vesignieite BaCu3V2O8(OH)2 (C2/m): calculated and measured properties

Volume
- calculated, DFT-PBE: 12.01 Å³/atom
- calculated, DFT (r2SCAN): 11.63 Å³/atom
- calculated, DFT-PBEsol: 11.52 Å³/atom
- calculated, PET-MAD-S 1.6 (machine-learned potential): 11.66 Å³/atom
- experiment: 11.64 Å³/atom (diffraction)